monoclinic Cl4 Gd2 S1 (space group C2/c, #15), (001) surface plane, 10.3 Å thick film by HISS -> net magnetic moment μ 2.00 Bohr magnetons per atom
VNiP (space group P-62m), Se substituting for P (3-fold site), 1 in 9 by LDA -> electronic density of states near the Fermi level (within about 0.4 eV) 0.964 states/eV per atom
monoclinic Ge4 O9 Pb1 (space group C2, #5), neutral vacancy on the oxygen sublattice (VO) (site 2 of 5), 28 atoms per supercell, pure elements as reference by PBEsol -> E$_f$ 3.60 eV
rhombohedral Be17 Ta2 (space group R$\bar{3}$m, #166), neutral beryllium-on-tantalum antisite defect (BeTa), supercell of 38 atoms by SCAN -> electronic density of states near the Fermi level (within about 0.4 eV) 0.149 states/eV per atom
orthorhombic Ba1 La2 Mg1 Sr8 (space group Imm2, #44) by vdW-DF-C09 (remark: doubtful: it includes the strain energy of another functional's geometry) -> ΔE$_{mix}$ vs. Amm2 BaSr$_4$La and Amm2 Sr$_4$MgLa 3.286 meV per atom
orthorhombic ordered W$_{0.5}$Mo$_{0.5}$S$_2$ (space group Cmm2, #35), 2D form, thickness of 2 layers by HSEsol -> calculated E$_g$^dir 2.181 eV [experiment: bulk W0.5Mo0.5S2 (alloy, P63/mmc): smallest direct gap 1.85 eV (photoluminescence)]
hexagonal Fe3 Ge2 Mn3 (space group P$\bar{6}$m2, #187), substitutional aluminum impurity at the germanium site (AlGe) (site 1 of 2), 1/6 substitution by r2SCAN -> electronic density of states near the Fermi level (within about 0.4 eV) 0.707 states/eV per atom, spin polarization near E$_F$ -36.47 %, total spin moment per cell 53.26 μB, maximum atom-resolved spin moment 3.429 μB
orthorhombic Au1 C1 Zr3 (space group Cmcm, #63), (110) surface plane, 6.5 Å thick film by HSE06 -> electronic density of states near the Fermi level (within about 0.2 eV) 0.465 states/eV per atom
YNiCuSi2 (space group I-4m2), (100) surface, 7.9 Å film by LDA -> electronic density of states near the Fermi level (within about 0.2 eV) 0.631 states/eV per atom
orthorhombic Ag1 In2 Sb1 Te2 (space group Cmc2$_1$, #36) by PBEsol (remark: without LO-TO splitting) -> highest Γ-point phonon frequency 182 1/cm
fergusonite GdNbO$_4$, (010) surface plane, 11.0 Å thick film by HSE06 -> IP 8.06 eV
ordered Rb$_{0.2}$K$_{0.8}$F, (110) slab, film thickness ~11 Å, {321}-oriented with respect to the parent cubic axes, Cs in place of the outermost K by HISS -> EA 0.61 eV
C15 NbCo$_2$, substitutional magnesium impurity at the niobium site (MgNb), 1/8 substitution by PBEsol+DMFT -> largest long-lived d-shell local moment in the paramagnetic state 0.351 μB, largest instantaneous d-shell moment m$_{inst}$ 1.769 μB
tetragonal Mo1 Ru1 V2 (space group P4/mmm, #123), neutral vacancy on the vanadium sublattice (v$_\text{V}$), supercell of 32 atoms by r2SCAN -> electronic density of states near the Fermi level (within about 0.4 eV) 0.630 states/eV per atom
GeTiTe3 (space group R-3) by rVV10 -> a 7.008 angstrom, cell parameter along the c axis 20.75 angstrom, calculated density 5.682 g/cm3, average nearest-neighbor distance ⟨d$_{NN}$⟩ 2.663 angstrom, mean interlayer distance 6.916 angstrom
cubic Ge1 Hf1 (space group Fm$\bar{3}$m, #225), (001) surface plane, 10.7 Å thick film by r2SCAN+SOC (remark: doubtful) -> electron work function 4.41 eV
ordered CoGa$_{0.5}$Al$_{0.5}$, (110) slab, around 8 Å in thickness by HSEsol -> electronic density of states near the Fermi level (within about 0.2 eV) 0.327 states/eV per atom
MgNbPt2 (space group P4/mmm), (110) surface, 10.1 Å film by r2SCAN+SOC -> electronic density of states near the Fermi level (within about 0.2 eV) 0.568 states/eV per atom
triclinic Pt3 S5 Sn1 Te3 (space group P1, #1), substitutional selenium impurity at the tellurium site (SeTe) (site 3 of 3), 1/6 substitution by optB88-vdW -> electronic density of states near the Fermi level (within about 0.4 eV) 0.195 states/eV per atom
rhombohedral Ca3 O6 W1 (space group R$\bar{3}$, #148), substitutional vanadium impurity at the tungsten site (site 1 of 2), 1/4 substitution by SCAN+rVV10 (remark: doubtful: it includes the strain energy of another functional's geometry) -> ΔE$_{sub}$ 2.19 eV
trigonal Al2 Cu4 Zn3 (space group P$\bar{3}$m1, #164), (10$\bar{1}$0) surface plane, 3.6 Å thick film by HSE06 -> calculated electronic band gap 0.00 eV
monoclinic Ca1 O5 V2 (space group P2$_1$/m, #11), substitutional hafnium impurity at the calcium site (Hf$_\text{Ca}$), 1/4 substitution by rMS-RPBEl (remark: doubtful: it includes the strain energy of another functional's geometry) -> ΔE$_{sub}$ 0.80 eV
hexagonal Sb1 Sc1 (space group P6$_3$/mmc, #194) by vdW-DF (remark: doubtful) -> electronic density of states near the Fermi level (within about 0.4 eV) 0.222 states/eV per atom
NiBi4 (space group P4/nbm), (100) surface, 6.5 Å film by LDA (remark: doubtful: it includes the strain energy of another functional's geometry) -> surface energy σ 0.54 J/m^2